r²SCAN gives Cd1 Hg2 Te5 Zn2 [No. 160] a calculated smallest direct gap of 0.345 eV.
HSE gives B1 N1 [No. 216] (+0.75% shear deformation between [110] and [001]) a calculated smallest direct gap of 10.39 eV. In the lab, B1 N1 (hexagonal (h-B1 N1), P63/mmc) shows a smallest direct gap of 6.4 eV (film, 300 K, photocurrent spectroscopy).
HSE06+D3(BJ) predicts that P2 S1 Se2 [No. 12] has a calculated smallest direct gap of 0.848 eV and a hole mass (harmonic mean over directions) of 0.257 m_e.
HSE predicts that rutile HfO2 (+2% biaxial strain parallel to (001)) has a calculated smallest direct gap of 5.470 eV. Measurements on unstrained HfO2 (monoclinic, P21/c) find a smallest direct gap of 5.61 eV (powder, 300 K, diffuse reflectance).
HSE gives Cd3 Mg1 Te4 [No. 156] (uniaxial strain ε = +1% along [1-100]) a calculated smallest direct gap of 1.795 eV, an energy relative to the unstrained cell of 0.431 meV/atom and a uniaxial stress, positive in tension of 0.398 GPa.
HSEsol+SOC predicts that SnF4 [I41md] has a calculated smallest direct gap of 5.302 eV.
rVV10 predicts that Ag1 I1 [No. 164] has a calculated smallest direct gap of 1.193 eV. When Ag1 I1 (P63mc) is measured, the band gap is 2.8 eV.
r²SCAN gives CuIn3Sb2Te2 [P-4m2] (-1% uniaxial strain along [100]) (remark: doubtful: the gap is so narrow that the bands may be crossed or inverted) a calculated smallest direct gap of 0.066 eV.
HSE gives As2 K3 Na6 P1 [No. 71] a calculated smallest direct gap of 1.342 eV.
HLE17 predicts that Ge2 Pd1 S4 Se1 Te1 [No. 1] has a calculated smallest direct gap of 0.883 eV.
LDA predicts that S4 Se2 Sn2 Zr1 [No. 8] ((010) biaxial strain, ε_∥ = +1.5%, ε_⊥ = 0) has a calculated smallest direct gap of 0.711 eV.
DD-r2SCANH predicts that α-PbO2-type GeO2 [Pbcn] (+1.8% shear strain between [001] and [010]) has a calculated smallest direct gap of 5.268 eV. In the lab, unstrained GeO2 (rutile, P42/mnm) shows an optical gap of 5.35 eV (direct-allowed transition).